YSF (space group P6_3mc, #186); SCAN+rVV10; formation energy from the elements: -3.32 eV per atom
γ-FeSi2, +1% isotropic strain within the (111) plane; r2SCAN-L; atomic volume: 12.9 Å³ per atom [experiment: unstrained FeSi2 (P4/mmm): volume 12.88 Å³/atom (diffraction)]
NbWS4 (space group P2/m, #10); GFN1-xTB (tight binding); density of electronic states g(E) within roughly 0.4 eV on either side of the Fermi level: 0.636 states/eV per atom; maximum zone-centre vibrational frequency of the computational cell: 398.0 1/cm
villiaumite (NaF); PET-OMat-S+D3(BJ) (machine-learned potential); atomic volume: 12.3 Å³ per atom [experiment: volume 12.44 Å³/atom (303 K, diffraction)]